{"formula": "scheelite-type PbWO4", "sg": "I41/a", "xc": "r2SCANh", "V/N [Å^3/atom]": 15.0, "experiment": "volume = 14.89 Å³/atom (diffraction)"}
{"formula": "ThCr2Si2-type Co2BaAs2", "sg": "I4/mmm, #139", "xc": "r²SCAN", "theoretical density [g/cm^3]": 6.81, "energy relative to the most stable decomposition products [meV atom⁻¹]": -16, "E_coh [eV atom⁻¹]": 4.08, "D(EF) [per eV per atom]": 0.59}
{"formula": "ZrHf2C2", "sg": "C2/m, #12", "xc": "r²SCAN", "shear modulus of elasticity [GPa]": 120, "Young modulus [GPa]": 293}
{"formula": "W5Ta2", "sg": "R-3m, #166", "case": "(11-20) surface plane", "xc": "r²SCAN", "surface energy per unit area [J/m²]": 3.36}
{"formula": "In4Se", "sg": "I4/m, #87", "xc": "r2SCAN+rVV10, with independent particles", "extinction coefficient κ of the film at a wavelength of 193 nm": 1.94, "n_film(193 nm)": 0.48}
{"formula": "Ga4SbP3", "sg": "P-43m, #215", "case": "(111) surface plane", "xc": "r²SCAN", "remark": "may be polar", "surface energy per unit area [J/m²]": 0.95}
{"formula": "LN-type TiZnO3", "xc": "vdW-DF3-opt2", "magnetic moment per atom [μB/atom]": 0.00}
{"formula": "RuTeSe", "sg": "P213, #198", "xc": "r2SCAN+rVV10", "V/N [Å^3/atom]": 19.8}
{"formula": "Nb", "sg": "Im-3m", "xc": "r²SCAN", "theoretical density [g/cm^3]": 8.57, "energy relative to the most stable decomposition products [meV atom⁻¹]": 0, "E_coh [eV atom⁻¹]": 6.43, "D(EF) [per eV per atom]": 1.42, "experiment": "density = 8.57 g/cm³ (at STP), cohesive energy = 721.3 kJ/mol (enthalpy of atomisation)"}
{"formula": "Sn2Mo", "sg": "P6222, #180", "case": "(0001) surface plane", "xc": "r2SCAN+rVV10", "surface energy per unit area [J/m²]": 1.41}
{"formula": "CrNa2RbO4", "sg": "I-42m, #121", "xc": "r2SCAN+U", "shear modulus of elasticity [GPa]": 21, "Young modulus [GPa]": 56}
{"formula": "Hf2ScSb", "sg": "P42/mmc, #131", "xc": "r²SCAN", "shear modulus of elasticity [GPa]": 36, "Young modulus [GPa]": 97}